Calculated properties

compound; space group; case; functional; remark; result; experiment
trigonal HfPt₂Se₆; P3̄m1, No. 164; -1% axial strain in the [11̄00] direction; PBE+D3(BJ); -; volume 21 Å³/atom; -
rhombohedral CdGa₃MgO₈Sc; R3m, No. 160; -; PBEsol; -; formation energy -2.2 eV/atom; -
NbTaGe2; P4/mmm; -; SCAN; -; "density of states within about 0.2 eV of the Fermi level 0.666 states/eV per atom; mean Fermi velocity 5.364 10⁵ m/s"; -
orthorhombic AlAsBiIn; Pmm2, No. 25; (100) plane strained biaxially by -3%; RPBE; -; computed band gap 0.0 eV; -
orthorhombic AsBrSn₂; Amm2, No. 38; under 0.5 GPa; r2SCAN+rVV10; doubtful; density of states within about 0.2 eV of the Fermi level 0.096 states/eV per atom; -
In2GaAlS6; Cm; -; PBE+D3; -; hole mass (harmonic mean over directions) 1.226 m_e; -
rhombohedral CSi₃; R3̄m, No. 166; -; PBEsol; -; volume 15 Å³/atom; -
tetragonal CoCuNi₂; I4̄m2, No. 119; -; EAM (force field); -; "elastic constant C44 111.8 GPa; Poisson's ratio (Hill average) 0.305; longitudinal speed of sound in a polycrystal 5.487 km/s; transverse speed of sound in a polycrystal 2.906 km/s; elastic Debye temperature 432.6 K"; -
monoclinic ordered In₀.₈Ga₀.₂Sb; Cm, No. 8; -; PBE; -; volume 35 Å³/atom; -
rhombohedral ordered AlP₀.₅Sb₀.₅; R3m, No. 160; (0001) plane strained biaxially by +0.5%; HSE06; -; computed band gap 1.1 eV; -
FeCo2PdNi4; P-4m2; -; EAM (force field); -; bulk modulus 161 GPa; -
trigonal CN₂NbTi₂; P3̄m1, No. 164; -; PBE; doubtful: it includes the strain energy of another functional's geometry; formation energy -1.3 eV/atom; -
Bi3SbTe6; R3m; +1% biaxial strain in the (0001) plane; MACE-MPA-0+D3(BJ) (machine-learned potential); -; "energy relative to the unstrained cell 1.115 meV/atom; mean in-plane stress, positive in tension 0.528 GPa"; -
rhombohedral Li₂PdPtZn₄; R3̄m, No. 166; -2% axial strain in the [112̄0] direction; LDA; -; "lattice constant c 20.60 Å; density 9.151 g/cm³; mean distance to the nearest neighbour 2.565 Å; shortest distance from Pd to its first shell of neighbours 2.568 Å; longest distance from Pd to its first shell of neighbours 2.572 Å; mean transverse strain 0.940 %"; -
tetragonal AsCd₂PSr; P4mm, No. 99; -; RPBE; -; electron effective mass 0.23 m_e; -
rhombohedral ordered Hf₀.₈Zr₀.₂C; R3̄m, No. 166; (0001) plane strained biaxially by +2%; PBE; -; "lattice constant a 3.361 Å; lattice constant c 39.92 Å; density 11.04 g/cm³; mean distance to the nearest neighbour 2.350 Å; shortest distance from C to its first shell of neighbours 2.346 Å; longest distance from C to its first shell of neighbours 2.369 Å"; -
hexagonal Au₆Fe₃In₁₃Sr₄; P6̄m2, No. 187; -; PBE; -; volume 24 Å³/atom; -
Mg2CuCd; Fm-3m; on the lattice of Mg2AuCd; PBEsol; -; "mean distance to the nearest neighbour 2.884 Å; mean distance from the Cu site to its 8 nearest neighbours 2.884 Å"; -
cubic AuLi; Pm3̄m, No. 221; in the unit cell of PdLi; optB86b-vdW; -; density of states within about 0.2 eV of the Fermi level 0.265 states/eV per atom; -
monoclinic NbO₅V; Cm, No. 8; (001) plane strained biaxially by -1.6%; PBEsol; -; "energy relative to the unstrained cell 7.335 meV/atom; mean in-plane stress, positive in tension -5.367 GPa"; -
orthorhombic ordered PbS₀.₂₅Se₀.₃₇₅Te₀.₃₇₅; Pmm2, No. 25; +1% axial strain in the [001] direction; SevenNet-l3i5 (machine-learned potential); -; "energy relative to the unstrained cell 0.490 meV/atom; uniaxial stress, positive in tension 0.478 GPa"; -
tetragonal Al₅Au₄Zn₃; P4̄2m, No. 111; -; PBE; -; "density 8.265 g/cm³; mean distance to the nearest neighbour 2.615 Å; lattice constant a 6.124 Å; lattice constant c 5.994 Å; mean distance from the Zn site to its first shell of neighbours 2.797 Å"; -
InGaN2; Cm; +1.8% shear strain between [100] and [010]; MACE-MPA-0 (machine-learned potential); -; "energy relative to the unstrained cell 0.777 meV/atom; shear stress 1.006 GPa"; -
tetragonal CoFe₂MnNi₈; P4mm, No. 99; -; WC; doubtful: it includes the strain energy of another functional's geometry; formation energy -0.1 eV/atom; -
monoclinic diniobium pentoxide (Nb₂O₅); P2/m, No. 10; -; r2SCAN; -; "lattice constant a 3.833 Å; lattice constant b 3.852 Å; lattice constant c 6.782 Å; density 4.568 g/cm³; mean distance to the nearest neighbour 1.922 Å; β of the conventional cell 105.2 °"; a = 21.08, b = 3.83, c = 19.33 Å (298 K, powder X-ray diffraction, on the paper's own axes), density = 4.55 g/cm³ (H-Nb2O5)
rhombohedral GeN₄Si₂; R3m, No. 160; -1.5% axial strain in the [0001] direction; PBE; -; "energy relative to the unstrained cell 4.021 meV/atom; uniaxial stress, positive in tension -9.586 GPa"; -
trigonal ordered MoS₁.₅Se₀.₅; P3m1, No. 156; -; PBE+D3(BJ); -; "density 5.701 g/cm³; mean distance to the nearest neighbour 2.421 Å; lattice constant a 3.179 Å; lattice constant c 12.22 Å; mean distance from the Mo site to its 6 nearest neighbours 2.431 Å"; -
rhombohedral ordered AlP₀.₅As₀.₅; R3m, No. 160; -; LDA; -; "hole mass (harmonic mean over directions) 0.279 m_e; shear modulus (Hill average) 43.91 GPa; Young's modulus (Hill average) 111.8 GPa; elastic constant C11 149.5 GPa; elastic constant C12 53.19 GPa"; -
tetragonal O₂SnZn; P4mm, No. 99; -; PBE+D3(BJ)+U; -; volume 17 Å³/atom; -
MnFeNi; I4mm; +1.5% biaxial strain in the (001) plane, other dimensions held; PBEsol; doubtful; computed band gap 0.0 eV; -
GeSiO4; Cmmm; on the lattice of SnSiO4; PBEsol; doubtful; mean electronic relative permittivity 4.661; -
CaF2; Pnma; -; r2SCAN; -; hole mass (harmonic mean over directions) 2.263 m_e; -